Computed values

Calculations on Li2GeO3 in #36 with GGA-PBEsol (remark: without LO-TO splitting) yield a highest zone-center phonon frequency of 785 cm⁻¹. With PBE0, we obtain for Si (remark: without LO-TO splitting) a highest zone-center phonon frequency of 531 cm⁻¹. As measured, it has a highest zone-centre phonon of 519.5 cm⁻¹ (diamond, Raman). With HSE06+D3, we obtain for c-BN (remark: without LO-TO splitting) a highest zone-center phonon frequency of 1100 cm⁻¹. In the lab, BN (F-43m) shows a highest zone-centre phonon of 1056 cm⁻¹ (zinc blende (cubic), Raman scattering). Calculations on magnetite (Fe3O4) with LAK (remark: without LO-TO splitting) yield a highest zone-center phonon frequency of 657 cm⁻¹. Measurements on it find a highest zone-centre phonon of 668 cm⁻¹ (cubic inverse spinel, single crystal, Raman spectroscopy).